Calculated properties

As measured, AlSb (F-43m) has a thermal conductivity of 0.57 W/(cm K) (300 K, lattice part). With PET-MAD-S 1.6 (machine-learned potential), we obtain for aluminium antimonide an average lattice thermal conductivity at 300 K of 47.30 W/(m K) and a lattice thermal conductivity (κxx + κyy + κzz)/3 at 300 K with one isotope per element of 48.69 W/(m K).
With r²SCAN, we obtain for NbVB4 [Pmmm] (1 + 1 superlattice) an intrinsic resistivity at 300 K of 17.1 uOhm cm.
Calculations on Hf₃RuGa₂ [P4/mmm] with GGA-PBEsol yield a volume of 17.4 Å³/atom.
With GGA-PBEsol, we obtain for RbZnAlBr₆ [P312] an arithmetic mean of the Voigt and Reuss shear moduli of 7.51 GPa, an E_Hill of 19.68 GPa, a stiffness matrix element C11 of 38.17 GPa, a stiffness matrix element C12 of 16.19 GPa and a stiffness matrix element C13 of 10.21 GPa.
Calculations on Pt₄Ge₄Te₃S [R3] with PET-MAD-S 1.6 (machine-learned potential) yield a volume of 20.0 Å³/atom.
Calculations on Ti₆PtTe₂ [P6̄2m] with PBEsol+SOC yield an electronic DOS in a window of about ±0.2 eV centered on the Fermi energy of 0.751 states/eV per atom.
In the lab, MoSi2 (I4/mmm) shows a volume of 13.42 Å³/atom (diffraction). Calculations on β-moly disilicide with GGA-PBEsol yield a volume of 13.2 Å³/atom.
With LDA, we obtain for WAlO₄ [Cmmm] (ε_biax = +3.6% in the (010) plane, all other strains zero) an electronic DOS in a window of about ±0.2 eV centered on the Fermi energy of 0.247 states/eV per atom.